zinc-blende AlAs (F-43m), +1.6% biaxial strain in the (110) plane by RPBE -> mean atomic volume 25.0 A^3/atom; vs lab value: unstrained AlAs (F-43m): volume 22.67 Å³/atom (diffraction)
Ge1 Si1 W1 (Cm) by PET-OMat-S (machine-learned potential) -> mean atomic volume 14.5 A^3/atom
wurtzite MgS (P6<sub>3</sub>mc) by PBE -> mean atomic volume 23.1 A^3/atom; vs lab value: MgS (Fm-3m): volume 17.61 Å³/atom (diffraction)
8H-ZnS (P63mc) by PBE -> mean atomic volume 20.2 A^3/atom; vs lab value: volume 19.71 Å³/atom (8-layer polytype, diffraction)
In1 N2 Ti1 (C2/m) by MACE-MPA-0 (machine-learned potential) -> mean atomic volume 11.4 A^3/atom
ordered Ge<sub>0.25</sub>Si<sub>0.75</sub> (P2/m), (001) biaxial strain, ε = +1.6% by Tersoff (force field) -> mean atomic volume 21.1 A^3/atom
Ga3 Lu1 (Pm-3m), +3% axial strain in the [111] direction by PET-OMat-S (machine-learned potential) -> mean atomic volume 19.2 A^3/atom; vs lab value: unstrained Ga3 Lu1 (Pm-3m): volume 18.11 Å³/atom (diffraction)
B2 RuTa by PBEsol -> mean atomic volume 15.5 A^3/atom; vs lab value: volume 16.19 Å³/atom (diffraction)
ordered Ti<sub>0.5</sub>Zr<sub>0.5</sub>O<sub>2</sub> (R-3m), P = 9 GPa by PBE -> mean atomic volume 9.9 A^3/atom
Na3 P1 S4 (P-42<sub>1</sub>c) by LDA -> mean atomic volume 19.7 A^3/atom; vs lab value: volume 21.44 Å³/atom (300 K, diffraction)
wurtzite InSb by PET-OMat-S (machine-learned potential) -> mean atomic volume 36.5 A^3/atom; vs lab value: InSb (F-43m): volume 33.98 Å³/atom (diffraction)
Ga8Se7S (P3m1), -3.6% biaxial strain in the (0001) plane by PBE+D3(BJ) -> mean atomic volume 22.8 A^3/atom
ordered Mg<sub>0.5</sub>Zn<sub>0.5</sub>O (P3m1), -1% axial strain in the [0001] direction by PET-OMat-S+D3(BJ) (machine-learned potential) -> mean atomic volume 12.0 A^3/atom
shandite-type Ni3Sn2S2 (R-3m), at 10 GPa by rev-vdW-DF2 -> mean atomic volume 15.3 A^3/atom; vs lab value: Ni3Sn2S2 (R-3m) at ambient pressure: volume 16.19 Å³/atom (diffraction)
θ-TaN (P-6m2) by revTPSS -> mean atomic volume 10.8 A^3/atom; vs lab value: volume 10.78 Å³/atom (diffraction)
NbW3S3Se5 (Cm) by PBE+D3(BJ) -> mean atomic volume 19.2 A^3/atom
Ti5 Zr1 (P-6m2), P = 20 GPa by MACE-MPA-0 (machine-learned potential) -> mean atomic volume 16.1 A^3/atom
EuNd2Pd5Sn5 (C2/m) by PBE+U -> mean atomic volume 22.5 A^3/atom
As1 Cu4 P3 Zn4 (P-43m), (001) biaxial strain, ε = -1.5% by PET-OMAD-S (machine-learned potential) -> mean atomic volume 14.9 A^3/atom
zinc-blende ZnTe, (001) biaxial strain, ε = +1.2% by PBE -> mean atomic volume 29.8 A^3/atom; vs lab value: unstrained ZnTe (F-43m): volume 28.22 Å³/atom (diffraction)
Al3 C3 In1 (P-6m2), +1.5% axial strain in the [1-100] direction by MACE-MPA-0 (machine-learned potential) -> mean atomic volume 13.7 A^3/atom
alpha-quartz SiO2 (P3221) by PBEsol+D3(BJ) -> mean atomic volume 12.4 A^3/atom; vs lab value: volume 12.55 Å³/atom (diffraction)
In2Al3As5 (R3m), -1.5% biaxial strain in the (0001) plane by PET-OMat-S+D3(BJ) (machine-learned potential) -> mean atomic volume 24.4 A^3/atom
TiNb (Pm-3m) by PET-MAD-S 1.6 (machine-learned potential) -> mean atomic volume 17.5 A^3/atom